DFT results

crystal  symmetry  case  theory  remark  result  experiment
C4H9PO4S  Pc  +2% uniaxial strain along [001]  r²SCAN+rVV10  -  theoretical lowest direct bandgap 4.406 eV  -
In2Ga2Al3P7  R3m  -  TASK  -  theoretical lowest direct bandgap 2.108 eV  -
Rb3Nb2S11  C2/c  -  DSH  -  theoretical lowest direct bandgap 3.180 eV  -
zinc blende BeS  F-43m  +0.75% biaxial strain in the (111) plane  HSE06 hybrid DFT  -  theoretical lowest direct bandgap 6.749 eV; hole conductivity effective mass (directional harmonic mean) 0.465 mₑ; elastic strain energy 1.139 meV atom⁻¹; average in-plane stress (tensile positive) 1.754 GPa  -
Ga3AlN3P  Pm  -  r²SCAN+D4  -  theoretical lowest direct bandgap 0.265 eV  -
BaYNaSe3  Cmcm  on the lattice of BaYAgSe3  GW (G₀W₀@r²SCAN)  -  theoretical lowest direct bandgap 2.980 eV  -
Cd2Pb4I11Br  Pm  -  vdW-DF-C09  -  theoretical lowest direct bandgap 1.877 eV  -
Ba3ZrTi2O9  Amm2  -0.5% biaxial strain in the (001) plane  HSE06 hybrid DFT  -  theoretical lowest direct bandgap 3.690 eV  -
LiAgAlInS4  I-4  -  HSE06 hybrid DFT  -  theoretical lowest direct bandgap 3.080 eV; shear modulus (VRH average) 20.72 GPa; Young's modulus (Voigt–Reuss–Hill average) 54.71 GPa; elastic modulus C11 67.69 GPa; elastic modulus C12 39.93 GPa; elastic modulus C13 43.55 GPa  -
KTlZn2P2  P-3m1  -  HSE06 hybrid DFT  -  theoretical lowest direct bandgap 1.839 eV  -
paraelectric LiTaO3  -  +2.25% shear strain between [0001] and [1-100]  HSE06 hybrid DFT  -  theoretical lowest direct bandgap 4.852 eV; elastic strain energy 2.133 meV atom⁻¹; τ 2.862 GPa  unstrained LiTaO3 (R3c): smallest direct gap 4.9 eV (298 K)
C6H6O4  P2_1  at 1 GPa  rVV10  -  theoretical lowest direct bandgap 3.145 eV  -
CaRuO4  I4_1/amd  -1% biaxial strain in the (001) plane  r2SCAN meta-GGA  -  theoretical lowest direct bandgap 1.169 eV  -
C4F4S3  P-1  -  HSE06+D3(BJ)  doubtful: the cell isn't fully relaxed  theoretical lowest direct bandgap 3.668 eV; hole conductivity effective mass (directional harmonic mean) 7.666 mₑ  -
AgSc2AsSe2  I-4m2  -  r²SCANh  -  theoretical lowest direct bandgap 2.447 eV  -
C4H5ClN2O4  P2_1/c  at 6 GPa  HSE06+D3  -  theoretical lowest direct bandgap 4.851 eV  -
C23H12F3NO6Se4  P-1  -  MS-B86bl  -  theoretical lowest direct bandgap 1.315 eV  -
C18H14N2S4  P21/c  +0.5% biaxial strain in the (100) plane  HSE06+D3(BJ)  -  theoretical lowest direct bandgap 3.168 eV; elastic strain energy 0.001 meV atom⁻¹; average in-plane stress (tensile positive) 0.111 GPa  -
K3RbCdP2  R3m  -  DFT (PBEsol)  -  theoretical lowest direct bandgap 0.915 eV  -
SnGe12Si  R3m  at 6 GPa  HSE06 hybrid DFT  -  theoretical lowest direct bandgap 0.450 eV  -
alpha-PbO  P4/nmm  +1% uniaxial strain along [110]  LDA (VWN)  -  theoretical lowest direct bandgap 2.180 eV  unstrained PbO (P4/nmm): smallest direct gap 2.84 eV (300 K, optical absorption)
CHN5O3  Cc  -  HSE06+D3  -  theoretical lowest direct bandgap 4.881 eV  -
C4H16B5NO11  P1  -1.5% biaxial strain in the (001) plane  HSE06+D3  -  theoretical lowest direct bandgap 7.260 eV  -
FeGa3  P4_2/mnm  +1.5% uniaxial strain along [100]  ωB97X  -  theoretical lowest direct bandgap 5.428 eV  -
CaTiF6  Fm-3m  -  WC  -  theoretical lowest direct bandgap 4.691 eV  -
Ag2Sc2Te3Se  Pc  -  r²SCAN0  -  theoretical lowest direct bandgap 3.434 eV  -
rhombohedral Ba2BiSbO6  -  -  GW (G₀W₀@HSE06)  -  theoretical lowest direct bandgap 4.556 eV; median optical transition energy 9.272 eV  -
ecandrewsite (ZnTiO3)  -  +0.5% uniaxial strain along [0001]  DFT-LDA  -  theoretical lowest direct bandgap 3.062 eV  unstrained ZnTiO3 (R-3): band gap 3.1 eV
ZnSnSb2  I-42d  -2% biaxial strain in the (110) plane  HSEsol+SOC  -  theoretical lowest direct bandgap 0.400 eV; elastic strain energy 8.296 meV atom⁻¹; average in-plane stress (tensile positive) -2.194 GPa  unstrained ZnSnSb2 (chalcopyrite, I-42d): band gap 0.4 eV
C22H16N2  P2_1/c  at 2 GPa  non-SCC DFTB+LJ (tight binding)  -  theoretical lowest direct bandgap 2.865 eV  -
AgCuS  Cmcm  -1% biaxial strain in the (001) plane  HSE06 hybrid DFT  -  theoretical lowest direct bandgap 0.781 eV  unstrained AgCuS (room-temperature orthorhombic (beta), Cmc21): band gap 0.9 eV (optical diffuse reflectance)
Mg2Cu3SbO6  R-3c  -0.8% biaxial strain in the (10-10) plane  HSE06 hybrid DFT  -  theoretical lowest direct bandgap 2.566 eV  -